Q: What does GGA-PBE give for CoMo2Ru3 [Cm, #8]?
A: The cell length a is 9.807 Å, the unit-cell edge length b is 2.744 Å, the lattice parameter c is 6.401 Å, the ρ is 11.02 g/cm³, the nearest-neighbor distance averaged over all atoms is 2.630 Å and the β (conventional cell) is 104.2 degrees.

Q: What does GGA-PBEsol give for AgBr3K2 [P-3m1, #164]?
A: The lowest q = 0 optical phonon frequency ν_opt (minus sign if imaginary) is 50.08 cm⁻¹, the ε∞ (isotropic average) is 3.396, the orientationally averaged refractive index in the long-wavelength limit is 1.843 and the double refraction (ne − no) is -0.104.

Q: What does PET-OMat-S (machine-learned potential) give for C3Si2Ta [P3m1, #156] (+1% biaxial strain in the (0001) plane, other dimensions held)?
A: The energy relative to the unstrained structure is 3.520 meV/atom and the half-trace of the in-plane stress tensor (compression negative) is 4.649 GPa.

Task: estimate the GGA-PBE result for CNbTa [P-3m1, #164] (+1.5% biaxial strain in the (11-20) plane) (remark: without LO-TO splitting).
Answer: highest optical phonon frequency at Γ 631 cm⁻¹

Q: What does r2SCAN meta-GGA give for CdO3SnZn [P4mm, #99] (remark: doubtful: it includes the strain energy of another functional's geometry)?
A: The ΔEf is -1.18 eV/atom.

Task: estimate the PET-OMAD-S+D3(BJ) (machine-learned potential) result for AlGa3InN8Y3 [Pm, #6] (+1% uniaxial strain along [001]).
Answer: mean atomic volume 13.8 Å3/atom

Q: What does rSCAN give for MoRu [P-6m2, #187] (at 2.5 GPa)?
A: The density of states within about 0.2 eV of the Fermi energy is 0.833 states/eV per atom and the Fermi velocity averaged over the Fermi surface is 5.335 10⁵ m/s.

Task: estimate the r2SCAN meta-GGA result for La7Co3 [P63mc].
Answer: density of states within about 0.4 eV of the Fermi energy 1.016 states/eV per atom

Task: estimate the DFT-LDA result for Cd3Mg4S4Se3 [R3m, #160] (+2.4% biaxial strain in the (11-20) plane, other dimensions held).
Answer: conduction-band effective mass 0.15 m_0

Task: estimate the GGA-PBEsol result for GeRuSi [F-43m, #216].
Answer: density of states within about 0.2 eV of the Fermi energy 0.765 states/eV per atom and Fermi velocity averaged over the Fermi surface 4.812 10⁵ m/s

Q: What does revPBE give for a 2D sheet of zirconium molybdate?
A: The E_vac − E_CBM is 5.47 eV.

Q: What does PBE+D3(BJ) give for cesium hexabromoselenate [Fm-3m, #225]?
A: The calculated band-gap energy is 1.73 eV.

Task: estimate the r2SCAN meta-GGA result for Hf3P2S3 [P-62m, #189].
Answer: density of states within about 0.2 eV of the Fermi energy 0.127 states/eV per atom

Q: What does GGA-PBEsol give for Al2In [I4/mmm, #139] (at 4 GPa) (remark: without LO-TO splitting)?
A: The highest optical phonon frequency at Γ is 295 cm⁻¹.

Task: estimate the MACE-MPA-0 (machine-learned potential) result for zinc-blende GeSi.
Answer: mean atomic volume 21.7 Å3/atom

Q: What does GGA-PBE give for Al3GaIn2N6 [Cm, #8]?
A: The calculated band-gap energy is 1.43 eV.

Q: What does r²SCAN+rVV10 give for zirconium oxide [Pca2_1, #29]?
A: The energy difference ΔE with respect to the fluorite structure is -34.23 meV/atom.

Q: What does GGA-PBE give for SnSiO4 [C2] (-1% uniaxial strain along [100])?
A: The cell length a is 5.266 Å, the unit-cell edge length b is 9.452 Å, the lattice parameter c is 9.000 Å, the ρ is 3.126 g/cm³, the nearest-neighbor distance averaged over all atoms is 1.708 Å and the shortest Si nearest-neighbour distance is 1.622 Å.

Q: What does DFT-LDA give for BaCaCl2F2 [P4mm, #99]?
A: The second-order elastic constant C13 is 51.06 GPa, the second-order elastic constant C33 is 90.96 GPa, the second-order elastic constant C44 is 26.18 GPa, the isotropic Poisson ratio (VRH) is 0.315, the longitudinal wave speed cL in a polycrystal is 4.817 km/s and the aggregate shear-wave velocity VS is 2.503 km/s.

Task: estimate the HSE06@PBE result for HfO4Sn [P2_1/c, #14] (+3% uniaxial strain along [001], other dimensions held).
Answer: calculated Eg^dir 4.066 eV

Q: What does GGA-PBEsol give for InO4ScZn [R3m, #160] (+1% uniaxial strain along [11-20])?
A: The conduction-band effective mass is 0.26 m_0.

Task: estimate the PBE+D3(BJ) result for rock-salt gallium(II) telluride.
Answer: mean atomic volume 24.5 Å3/atom
Measurements on GaTe (C2/m) find a volume of 29.94 Å³/atom (diffraction).

Task: estimate the GGA-PBE result for HZO [Pc, #7] (+2.25% biaxial strain in the (010) plane).
Answer: conduction-band effective mass 2.00 m_0

Q: What does GGA-PBE give for CIn2O [P3m1, #156]?
A: The B0 is 96 GPa.

Q: What does revPBE give for zinc-blende GaSb [F-43m]?
A: The mean atomic volume is 30.7 Å3/atom.

Q: What does GGA-PBEsol give for Cd2SeTe [R-3m, #166]?
A: The Debye temperature from elastic constants is 213.5 K.

Q: What does GGA-PBEsol give for Ga3O6Sc [Cm, #8]?
A: The cell length a is 12.54 Å, the unit-cell edge length b is 3.109 Å, the lattice parameter c is 5.885 Å, the ρ is 5.205 g/cm³, the nearest-neighbor distance averaged over all atoms is 1.879 Å and the β (conventional cell) is 103.2 degrees.

Q: What does rev-vdW-DF2 give for In2AlB3N6 [P-6]?
A: The calculated Eg^dir is 2.018 eV.

Q: What does DFT-LDA give for GaAlO3 [Cm]?
A: The calculated Eg^dir is 2.951 eV.
Measurements on GaAlO3 (alloy, R-3c) find a band gap of 6.45 eV (film, XPS energy-loss onset).

Task: estimate the GFN1-xTB (tight binding) result for IrCo2NiSi8 [R3m].
Answer: mean atomic volume 14.6 Å3/atom

Q: What does r²SCAN+D3(BJ) give for Cd2O4SnZn [Pm, #6] (-2.4% biaxial strain in the (001) plane)?
A: The mean atomic volume is 14.5 Å3/atom.

Task: estimate the LAK result for Sr3Ru2O7 [I4/mmm] (remark: doubtful: it includes the strain energy of another functional's geometry).
Answer: ΔEf -2.31 eV/atom